Calculated properties

crystal, space group, case, functional, result, experiment
CsMn₂P₂, I4/mmm, "(001) in-plane biaxial strain of +1.6%, no out-of-plane cell relaxation", DFT (LDA), electronic DOS in a window of about ±0.2 eV centered on the Fermi energy 0.648 states/eV per atom; degree of spin polarisation around EF -70.05 %; highest spin moment of any atom 1.943 μB; strain energy per atom 5.387 meV/atom; average in-plane stress (σxx + σyy)/2 (tensile > 0) 2.404 GPa, "unstrained CsMn2P2 (I4/mmm): ordered moment 2.94 μB (for Mn, 3.5 K, neutron powder diffraction)"
TaZr₂N₃, I4/mmm, "ε_[100] = +4.5%, uniaxial", DFT-PBE, electronic DOS in a window of about ±0.2 eV centered on the Fermi energy 0.390 states/eV per atom, -